With DFT (r2SCAN), we obtain for In3Ga2P4As (Imm2) (-1.5% biaxial strain in the (001) plane) a lowest zone-centre optic mode frequency (negative when imaginary) of 51.37 cm^-1.
With optB88-vdW, we obtain for InH3 (Immm) a formation enthalpy of 0.4 eV atom⁻¹.
With PET-MAD-S 1.6 (machine-learned potential), we obtain for tetragonal Ti3WCu2 (#123) a formation enthalpy of 0.0 eV atom⁻¹.
With DFT (r2SCAN), we obtain for tetragonal LuInV2O8 (#82) (remark: doubtful) an electron effective mass of 1.52 m_e.
Calculations on tetragonal CsZn4BiAs2 (#123) (at 1.5 GPa) with DFT (PBEsol) yield a calculated bandgap of 0.0 eV.
Calculations on L12 Pt3In with optPBE-vdW yield a volume per atom of 17 A^3/atom. Experimentally, it has a volume of 15.86 Å³/atom (diffraction).
With r2SCAN+D3(BJ), we obtain for monoclinic Po3TeCl4 (#8) an electron effective mass of 0.26 m_e.
With r2SCAN+D3(BJ), we obtain for monoclinic Bi8Te9S3 (#6) a volume per atom of 33 A^3/atom.
With DFT (PBEsol), we obtain for Na3Li5Te4 (P-43m) an ε_∞ (isotropic average) of 4.754, a mean long-wavelength refractive index of 2.180 and an optical birefringence (extraordinary minus ordinary) of 0.000.
With PET-OMat-S (machine-learned potential), we obtain for tetragonal CaMgLi (#107) a Voigt–Reuss–Hill shear modulus of 10.34 GPa, an aggregate Young's modulus Y (VRH) of 26.46 GPa, a C11 of 29.35 GPa, a C12 of 16.25 GPa, a C13 of 15.71 GPa and a C33 of 26.11 GPa.
With rSCAN, we obtain for cubic SrCaAuSb (#216) a m_h* (harmonic average over directions) of 0.119 m_e.
With DFT (r2SCAN), we obtain for hexagonal Mo2GaC (#194) (on the lattice of Hf2GaC) a calculated bandgap of 0.0 eV. Experiment gives unstrained Mo2GaC (MAX phase) a band gap of 0 eV (a metal, no gap).
Calculations on tetragonal BaMnGe (#129) (-3% biaxial strain in the (100) plane) with TM yield a net spin moment of 1.2 μB/atom.
Calculations on tetragonal Ca2AuAg (#123) with BLYP yield an incompressibility of 45 GPa.
Calculations on monoclinic Mg4ZnS2TeSe2 (#8) with r2SCAN+D4 yield a calculated bandgap of 2.3 eV.
Calculations on HgTe (P42/mnm) (+1% biaxial strain in the (001) plane) with Stillinger-Weber (force field) (remark: without LO-TO splitting) yield a highest Γ-point phonon frequency of 200 cm^-1. When HgTe (zinc blende, F-43m) is measured, the highest zone-centre phonon is 116 cm⁻¹ (film, 1.5 K, resonant Raman scattering).
With DFT (PBEsol), we obtain for TlIn3H4Te4 (P1) (remark: doubtful: it includes the strain energy of another functional's geometry) a formation enthalpy of -0.1 eV atom⁻¹.
Calculations on tetragonal Rh4Ni2AlIn5 (#139) with MACE-MPA-0 (machine-learned potential) yield a volume per atom of 16 A^3/atom.
With hybrid DFT (HSE06), we obtain for SnHg4Se4Te (R3m) (remark: doubtful: it includes the strain energy of another functional's geometry) a formation enthalpy of -0.2 eV atom⁻¹.
With r2SCAN+SOC, we obtain for rhombohedral Cd3Zn4S6Se (#160) (remark: doubtful: it includes the strain energy of another functional's geometry) a formation enthalpy of -0.9 eV atom⁻¹.
With optB86b-vdW, we obtain for tetragonal AgAlSiO4 (#82) a volume per atom of 14 A^3/atom.
With DFT (PBEsol), we obtain for orthorhombic Ca4MgTe5 (#71) (remark: doubtful) an electron effective mass of 0.35 m_e.
Calculations on Cd4S3Se (I4/mmm) (+1% uniaxial strain along [100]) with HISS yield a volume per atom of 21 A^3/atom.
With DFT (PBEsol), we obtain for monoclinic Sn3GeSe4 (#8) (at 1 GPa) a volume per atom of 29 A^3/atom.